DFT results

## ClF (I4mm)
HSE06 results
calculated direct band gap: 4.41 eV

## K$_3$CuSn$_4$ (Pmmn)
HSE06 results
calculated direct band gap: 1.08 eV
ρ: 3.76 g/cm3
ΔE vs. competing phases: -18 meV/atom

## InS (R-3m)
HSE06 results
calculated direct band gap: 1.61 eV
calculated fundamental gap including spin–orbit effects: 1.61 eV
expt.: InS (β, orthorhombic): smallest direct gap = 2.58 eV; InS (β, orthorhombic, Pnnm): band gap = 2.07 eV (indirect)

## TlMoBr$_4$ (P2$_1$/c)
HSE06 results
calculated direct band gap: 3.12 eV

## AlTeBr (Pbca)
HSE06+D3 results
calculated direct band gap: 3.94 eV
ρ: 4.16 g/cm3
ΔE vs. competing phases: 13 meV/atom

## KTaWSi$_4$N$_8$ (Pmm2)
HSE06 results
calculated direct band gap: 0.96 eV

## pyrite-type MnSe$_2$ (Pa-3)
HSE06 results
calculated direct band gap: 1.87 eV

## TeO$_2$ (Fdd2)
HSEsol results
calculated direct band gap: 5.28 eV
calculated fundamental gap including spin–orbit effects: 4.44 eV
ρ: 5.72 g/cm3
ΔE vs. competing phases: 31 meV/atom
expt.: TeO2 (P41212): band gap = 3.58 eV (powder, 295 K, diffuse reflectance); TeO2 (alpha-TeO2 (paratellurite), P41212): smallest direct gap = 3.79 eV (powder, diffuse reflectance spectroscopy); TeO2 (tetragonal 422, P41212): density = 5990 kg/m³

## BaZnBe$_2$(BO$_3$)$_2$F$_2$ (P-3)
HSE06 results
calculated direct band gap: 7.44 eV
calculated fundamental gap including spin–orbit effects: 7.15 eV
ρ: 4.39 g/cm3
ΔE vs. competing phases: 5 meV/atom

## GdNbO4 (C2/c)
HSE06 results
calculated direct band gap: 5.38 eV
expt.: optical gap = 4.93 eV (from a fit that allows for excitons, at an unstated temperature, by diffuse reflectance, on a powder)

## CaYAlO4 (I4mm)
HSE06 results
calculated direct band gap: 5.75 eV
calculated fundamental gap including spin–orbit effects: 5.14 eV

## Mg2GeS3 (P-3m1)
HSE06+D3 results
calculated direct band gap: 1.35 eV
ρ: 3.43 g/cm3
ΔE vs. competing phases: 74 meV/atom